First-principles data

1. In₂Ga₂AlSb₅ [#119]: PBEsol formation energy from the elements -0.09 eV/atom
2. ordered Sn₀.₄Si₀.₄Ge₀.₂ [#160]: r²SCAN density of states N(E) averaged over approximately EF ± 0.2 eV 0.026 states/eV per atom
3. V4CuZn [P4/mmm]: r²SCAN formation energy from the elements -0.01 eV/atom
4. AuSbS₂ [#6]: rVV10 (remark: doubtful: it relaxed to a cell whose proportions differ from the given one's by over 8%) calculated band gap 0.26 eV
5. Ta₂Nb₂CN [#156], (0001) in-plane biaxial strain of +2%: PBEsol (remark: without LO-TO splitting) highest phonon wavenumber at q = 0 (without LO–TO splitting) 627 cm-1
6. ZrHfNbN3 [P3m1]: HSE12s calculated band gap 0.00 eV
7. antifluorite Mg2Ge [Fm-3m]: PET-OMAD-S (machine-learned potential) GH 35.30 GPa, E_VRH 85.24 GPa, elastic stiffness c11 95.55 GPa, elastic stiffness c12 25.04 GPa, elastic stiffness c44 35.34 GPa, Poisson's ratio (Voigt–Reuss–Hill average) 0.207 [measured: shear modulus 46.8 GPa (Voigt average from measured stiffnesses), C11 117.9 GPa (sound velocities), C12 23 GPa (single crystal, 298 K, adiabatic), C44 46.5 GPa]
8. ZnIn₄As₄S [#160], lattice fixed to that of ZnIn₄P₄S: HSE12s calculated minimum direct band gap 0.880 eV
9. SrCaZn₄Bi₄ [#12]: HSE12s calculated band gap 0.00 eV
10. Ti₂CoAl₃ [#123], lattice fixed to that of Mn₂CoAl₃: HISS (remark: without LO-TO splitting) highest phonon wavenumber at q = 0 (without LO–TO splitting) 395 cm-1
11. Nb4SiC2Sb [P-6m2]: SevenNet-l3i5 (machine-learned potential) formation energy from the elements -0.51 eV/atom
12. Zr₃Pd₂Zn [#99]: optB86b-vdW (remark: doubtful: it includes the strain energy of another functional's geometry) formation energy from the elements -0.51 eV/atom
13. Ga2Te3 [I41md]: HSE06 calculated minimum direct band gap 1.870 eV
14. CuGa₃P₂Se₂ [#115]: PBEsol mh* (harmonic average over directions) 0.188 m_0, GH 39.65 GPa, E_VRH 101.7 GPa, elastic stiffness c11 139.7 GPa, elastic stiffness c12 33.74 GPa
15. Th₂NSbO [#156], lattice fixed to that of Th₂NAsO: HISS calculated band gap 0.74 eV
16. CaMnSiCO₆ [#146]: PBEsol incompressibility 87 GPa